Simulation summary

Within r2SCAN, ErB2C2 (P4/mbm) is found to have an atomic volume of 9.9 Å^3/atom. Measurements on it find a volume of 9.97 Å³/atom (diffraction).
TiSc2O5 (Cmc2_1) (at T = 300 K) was studied in r2SCAN, where its heat-carrier mean free path (median) equals 51 nm, its median heat-carrier speed equals 4.2 km s⁻¹ and its median τ_ph (heat carriers) equals 8.9 ps.
Within r²SCAN + spin-orbit coupling, p-type conduction in SD-Li2PO2N (remark: The holes are so heavy that they may hop rather than move in bands, which the calculation assumes) is found to have a Seebeck coefficient at 900 K and a carrier concentration of 1e+18 cm⁻³ of 911 μV/K, a Seebeck coefficient at 900 K and a carrier concentration of 1e+19 cm⁻³ of 712 μV/K, a Seebeck coefficient at 900 K and a carrier concentration of 1e+20 cm⁻³ of 514 μV/K and a Seebeck coefficient at 900 K and a carrier concentration of 1e+21 cm⁻³ of 315 μV/K.
Within r2SCAN, Zn2Sr2O2TeSe (P3m1) is found to have a c_v at 298 K of 0.333 kJ/(kg K).
Rh3Sc (Pm-3m) was studied in r2SCAN, where its electrical resistivity at 300 K equals 14.0 uOhm cm.
Within HSE06, p-type conduction in Ti3Ca4O10 (Pbca) (remark: The holes are so heavy that they may hop rather than move in bands, which the calculation assumes) is found to have a Seebeck coefficient at 900 K and a carrier concentration of 1e+18 cm⁻³ of 871 μV/K, a Seebeck coefficient at 900 K and a carrier concentration of 1e+19 cm⁻³ of 672 μV/K, a Seebeck coefficient at 900 K and a carrier concentration of 1e+20 cm⁻³ of 474 μV/K and a Seebeck coefficient at 900 K and a carrier concentration of 1e+21 cm⁻³ of 275 μV/K.
Within r2SCAN, Cu2Ba2O5 (Pna2_1) is found to have a frequency of the highest phonon mode of 684 1/cm, a highest longitudinal-optic mode frequency at the Brillouin zone centre of 684 1/cm, a centroid of the phonon DOS of 305 1/cm, a Debye temperature from the mean phonon frequency of 586 K, a max. phononic bandgap width of 58 1/cm and a zero-point energy correction of 56.8 meV atom⁻¹.
Within r²SCAN+rVV10, ScSbS3 (P2_1/m) (at T = 300 K) is found to have a 3rd-order/2nd-order force ratio in percent for thermal displacements with classical statistics of 18, a 100 × τ_4ph⁻¹/τ_total⁻¹ for heat-carrying modes of 4 and a percentage of lattice thermal conductivity from wave-like tunnelling of 4.
Electrons in Ge2SiS6 (Ibam) was studied in r²SCAN + spin-orbit coupling, where its Seebeck coefficient at 300 K and a carrier concentration of 1e+18 cm⁻³ equals -577 μV/K, its Seebeck coefficient at 300 K and a carrier concentration of 1e+19 cm⁻³ equals -380 μV/K, its Seebeck coefficient at 300 K and a carrier concentration of 1e+20 cm⁻³ equals -192 μV/K and its Seebeck coefficient at 300 K and a carrier concentration of 1e+21 cm⁻³ equals -44 μV/K.
monoclinic GaTe was studied in r²SCAN+rVV10 and r²SCAN, where its frequency of the most intense Raman mode equals 116 1/cm, its integrated intensity of the strongest Raman line as a percentage of the total equals 42, its Raman scattering efficiency S of the strongest mode equals 9000 ×10⁻⁹ per cm per sr, its spectrally integrated Raman efficiency (all bands) equals 21000 ×10⁻⁹ per cm per sr and its average high-frequency dielectric constant ε_∞ equals 8.66. When GaTe (C2/m) is measured, the electronic permittivity is 6.2.
Within r2SCAN, type-II clathrate Ge (Fd-3m) is found to have a mean CLTE (1000 K) of 7.2 10⁻⁶/K and a mean CLTE (1300 K) of 7.2 10⁻⁶/K.
Within r2SCAN, Zn2Ba2AsPO (Cm) (at T = 300 K) is found to have a heat-carrier mean free path (median) of 33 nm, a median heat-carrier speed of 2.2 km s⁻¹ and a median τ_ph (heat carriers) of 12 ps.
CuRuF7 (Imma) was studied in r2SCAN, where its c_v at 298 K equals 0.614 kJ/(kg K).
Within r2SCAN, Cu2Ti3O8 (C2/m) is found to have a per-axis rms displacement of Cu atoms from equilibrium at 0 K of 0.042 Å, a per-axis rms displacement of Ti atoms from equilibrium at 0 K of 0.046 Å and a per-axis rms displacement of O atoms from equilibrium at 0 K of 0.054 Å.
Within r2SCAN, LaCuZnP2 (P3m1) is found to have a Zn–P nearest-neighbor distance of 2.40 Å, a Cu–P nearest-neighbor distance of 2.43 Å and a La–P nearest-neighbor distance of 2.91 Å.
P-type conduction in ScSe2 (C2/m) was studied in HSE06 + spin-orbit coupling, where its Seebeck coefficient at 600 K and a carrier concentration of 1e+18 cm⁻³ equals 695 μV/K, its Seebeck coefficient at 600 K and a carrier concentration of 1e+19 cm⁻³ equals 497 μV/K, its Seebeck coefficient at 600 K and a carrier concentration of 1e+20 cm⁻³ equals 303 μV/K and its Seebeck coefficient at 600 K and a carrier concentration of 1e+21 cm⁻³ equals 133 μV/K.
Within r2SCAN, NaScS2 (R-3m) (at 300 K) is found to have a κ_L along a in a single 100 nm grain of 6.7 W/mK, an intragrain lattice thermal conductivity along b for a grain size of 100 nm of 6.7 W/mK and a phonon thermal conductivity in the c direction inside one 100 nm grain of 2.3 W/mK.
Within r2SCAN, LaSF (P6_3/mmc) is found to have a static dielectric constant ε_0 of 20.0.
Mg2GeO4 (Fd-3m) was studied in r2SCAN, where its RMS displacement per Cartesian direction of O atoms at 0 K equals 5.0 pm, its RMS displacement per Cartesian direction of O atoms at 300 K equals 6.5 pm, its RMS displacement per Cartesian direction of Mg atoms at 0 K equals 4.7 pm, its RMS displacement per Cartesian direction of Mg atoms at 300 K equals 6.5 pm, its RMS displacement per Cartesian direction of Ge atoms at 0 K equals 3.2 pm and its RMS displacement per Cartesian direction of Ge atoms at 300 K equals 5.2 pm.
Within HSE06 + spin-orbit coupling, negative charge carriers (e⁻) in AlBa2LiS4 (P2_1/m) is found to have a maximum power factor per unit relaxation time (PF/τ) at 300 K of 3.2 ×10¹⁰ W/(m K² s), a maximum power factor per unit relaxation time (PF/τ) at 600 K of 9.0 ×10¹⁰ W/(m K² s) and a maximum power factor per unit relaxation time (PF/τ) at 900 K of 16 ×10¹⁰ W/(m K² s).
Within r²SCAN+rVV10, Ga2EuSe4 (Cccm) is found to have a net magnetization of 0.00 μ_B/atom.
ordered MoTe1.5Se0.5 (P3m1) was studied in r²SCAN+rVV10 and r²SCAN, where its maximum e_33 over all directions equals 0.19 C/m², its maximum longitudinal piezoelectric coefficient d_33* equals 4.2 pC/N, its largest piezoelectric shear constant d equals 3.3 pC/N, its absolute hydrostatic piezoelectric constant d_h equals 4.0 pC/N, its maximum g_33 over all directions equals 55.5 mV m/N and its maximum piezoelectric coupling k² for the thickness mode equals 1.0 %.
Within r2SCAN, Sr-hardystonite (ZnSr2Si2O7) is found to have a frequency of the most intense Raman mode of 899 1/cm, an integrated intensity of the strongest Raman line as a percentage of the total of 27, a Raman scattering efficiency S of the strongest mode of 23 ×10⁻⁹ per cm per sr, a spectrally integrated Raman efficiency (all bands) of 86 ×10⁻⁹ per cm per sr and an average high-frequency dielectric constant ε_∞ of 2.83.
MnRb2Te2 (Ibam) was studied in r²SCAN+rVV10, where its per-axis rms displacement of Rb atoms from equilibrium at 298 K equals 0.169 Å, its per-axis rms displacement of Mn atoms from equilibrium at 298 K equals 0.141 Å and its per-axis rms displacement of Te atoms from equilibrium at 298 K equals 0.152 Å.
Within HSE06 + spin-orbit coupling, HgCu2SiSe3S (Cm) is found to have a 600 K intrinsic carrier concentration of 6.4e+14 per cm³ and a 900 K intrinsic carrier concentration of 4.6e+16 per cm³.
Within r2SCAN, Ga5CoY (P4/mmm) is found to have a phonon energy at which the cumulative resistivity at 77 K reaches 50% of its total of 13 meV.
P-type conduction in Bi2Pb2Se5 (P-3m1) was studied in HSE06 + spin-orbit coupling, where its maximum S²σ/τ at 300 K for abs(S) ≥ 100 μV/K equals 24 ×10¹⁰ W/(m K² s).
TiCa2O4 (Fddd) (at T = 600 K) was studied in r2SCAN, where its 50% thermal conductivity accumulation frequency equals 81 1/cm and its 90% thermal conductivity accumulation frequency equals 266 1/cm.
Electrons in Zn2GaPN4 (I-4) was studied in r²SCAN + spin-orbit coupling, where its maximum power factor per unit relaxation time (PF/τ) at 300 K equals 2.2 ×10¹⁰ W/(m K² s), its maximum power factor per unit relaxation time (PF/τ) at 600 K equals 6.2 ×10¹⁰ W/(m K² s) and its maximum power factor per unit relaxation time (PF/τ) at 900 K equals 11 ×10¹⁰ W/(m K² s).
Within r²SCAN+U, MoZrGaO6 (P4_2nm) is found to have a square root of the c-axis mean-square displacement (MSD) of O at 298 K of 0.071 Å and an rms thermal displacement of O atoms normal to the c axis at 298 K of 0.078 Å.
Within HSE06 + spin-orbit coupling, electrons in La2Zn6Ge3 (P-62m) is found to have a Seebeck coefficient at 300 K and a carrier concentration of 1e+18 cm⁻³ of -35 μV/K, a Seebeck coefficient at 300 K and a carrier concentration of 1e+19 cm⁻³ of -35 μV/K, a Seebeck coefficient at 300 K and a carrier concentration of 1e+20 cm⁻³ of -36 μV/K and a Seebeck coefficient at 300 K and a carrier concentration of 1e+21 cm⁻³ of -18 μV/K.
P-type conduction in MgS (F-43m) was studied in PBEsol on HSE06 bands + spin-orbit coupling, where its energy of the highest-frequency phonon mode equals 54 meV.